First-principles data

## TeS2 in R-3m
HSE06+D3 results
cell volume per atom: 23.5 A^3/atom

## ZnGa₂SnAs₄ in I4̄
r2SCAN+rVV10 results
calculated E_gap: 0.56 eV

## RaN₄ in Pnma
r2SCAN meta-GGA results
total magnetic moment per atom: 0.00 μ_B/atom

## Be₄HfN₄ in I4/m
HSE06 hybrid DFT results
calculated smallest direct band-gap energy E_g,dir: 1.51 eV

## Cd₄Te₃S in R3m
r2SCAN meta-GGA results
total magnetic moment per atom: 0.00 μ_B/atom

## BaCu₂Ge₂O₇ in Pnma
r2SCAN+U results
bulk modulus B: 83 GPa

## MgHgAs₈ in P2₁
HSE06 hybrid DFT results
calculated smallest direct band-gap energy E_g,dir: 0.71 eV

## AgScV₂Te₄ in P2₁/m
HSE06 hybrid DFT results
calculated smallest direct band-gap energy E_g,dir: 1.54 eV
density ρ: 6.15 g cm⁻³
formation energy ΔE_cp relative to the most competing phases: 36 meV per atom

## Na2Si2O5 in P21
r2SCAN meta-GGA results
density ρ: 2.58 g cm⁻³
formation energy ΔE_cp relative to the most competing phases: -10 meV per atom
atomisation energy per atom: 5.58 eV/atom
experiment: Na2Si2O5 (β, P21/c): density = 2.56 g/cm³ (direct density measurement)

## LuBO₃ (lutetium borate) in Cmcm
PBE0 results
total magnetic moment per atom: 0.00 μ_B/atom

## HfZrN2 in I41/amd
r2SCAN meta-GGA results
bulk modulus B: 273 GPa

## Ge₉O₃N₁₀ in P2₁/m
r2SCAN meta-GGA results
ΔH_f: -0.47 eV/atom

## Ti₃GaN in Pm3̄m
G0W0 from r2SCAN results
G0W0 quasiparticle lifetime of electrons 2 eV above the Fermi level: 2.3 fs
G0W0 electron inelastic mean free path at 2 eV: 0.5 nm
G0W0 electron inelastic mean free path at 5 eV: 0.4 nm
G0W0 hole lifetime at 2 eV: 5.1 fs
G0W0 hole inelastic mean free path at 2 eV: 0.9 nm

## Hf₈C₃N₂ in C2/m
r2SCAN meta-GGA results
ΔH_f: -1.16 eV/atom

## n = 3 Ruddlesden-Popper Ca₄Ti₃O₁₀
r2SCAN meta-GGA results
static dielectric constant: 177.5

## NaAg₃In₄S₈ in R3̄m, (123̄2) face
r2SCAN meta-GGA results
surface energy per unit area: 0.46 J/m^2

## Y₃ZrO₆ in R3̄
r2SCAN+rVV10 results
cell volume per atom: 14.4 A^3/atom

## Cu₂MgTiS₄ in P4̄2m
r2SCAN meta-GGA results
density ρ: 3.06 g cm⁻³
formation energy ΔE_cp relative to the most competing phases: 57 meV per atom
atomisation energy per atom: 4.31 eV/atom

## PdTl in P6₃/mmc, (202̄1) face
r2SCAN meta-GGA results
E_vac − E_F: 3.93 eV

## calcite-type chromium borate
r2SCAN+U results
cell volume per atom: 8.7 A^3/atom
experiment: volume = 8.59 Å³/atom (diffraction)

## half-Heusler LaPdBi, temperature: 300, bands: hse06, carriers: holes, doping: 19
phonons at Γ and the response to a field (r2SCAN) results
static dielectric constant ε_s (AMSET input): 21.8
effective polar-optical-phonon (POP) energy: 17 meV

## Ti₂MoSi in Ama2, (100) face
r2SCAN meta-GGA results
E_vac − E_F: 3.61 eV

## spinel cobalt rhodite
the spin-polarised Bethe-Salpeter equation (on G0W0's levels from HSE06) results
lowest d–d excitation energy from the Bethe–Salpeter equation: 0.37 eV

## Mg6Se7 in P-3m1
r2SCAN+rVV10 results
shear modulus: 29 GPa
Young's modulus of elasticity: 75 GPa

## CaGe in Pnma
r2SCAN meta-GGA results
bulk modulus B: 51 GPa

## Sc₆CrS₈ in I4/mmm
r2SCAN meta-GGA results
median-to-maximum ratio of the plasma frequencies along the three principal axes: 1
integrated solar absorptance A_sol of an optically flat surface: 55 %
luminous transmittance in daylight (200 nm film): 8 %
quasi-static Q_LSPR (−ε_1/ε_2) at 555 nm: 0.00
R at 555 nm: 8 %
reflectance contrast between polarisations at 555 nm: 4 points

## Fe₃Al₂Si₃ in P1̄
HSE06 hybrid DFT results
a-axis lattice thermal conductivity at room temperature (BTE, HSE06): 13.33 W m-1 K-1
lattice contribution to the thermal conductivity along b at room temperature (Boltzmann transport, HSE06 hybrid functional): 14.31 W m-1 K-1
κ_L along c at room temperature (HSE06, phonon BTE): 13.39 W m-1 K-1
mean free path above which phonons carry half of the heat at room temperature (Boltzmann transport, HSE06): 56.6 nm
HSE06-BTE average κ_lat at room temperature with no isotope scattering: 13.99 W m-1 K-1
relative weight of the four-phonon channel in the scattering of phonons that carry heat, from HSE06-based Boltzmann transport at room temperature: 3.5 %

## YTiO₃ in P1
r2SCAN+U results
density ρ: 4.72 g cm⁻³
formation energy ΔE_cp relative to the most competing phases: 100 meV per atom

## Ba3LaZr2Ti2N8 in Cm
r2SCAN meta-GGA results
ΔH_f: -1.52 eV/atom

## K₂HfO₃ in Pmc2₁
r2SCAN0 results
calculated smallest direct band-gap energy E_g,dir: 5.36 eV
density ρ: 4.34 g cm⁻³
formation energy ΔE_cp relative to the most competing phases: 94 meV per atom

## AgReO4 in I41/a
r2SCAN meta-GGA results
ε_∞ (r2SCAN): 4.52

## Ca4Ta2O9 in P-3c1
r2SCAN meta-GGA results
maximum directional lattice thermal conductivity at room temperature from the Boltzmann transport equation with r2SCAN: 5.08 W m-1 K-1
ratio of lattice thermal conductivity to coefficient of linear thermal expansion at room temperature (r2SCAN): 0.60 MW/m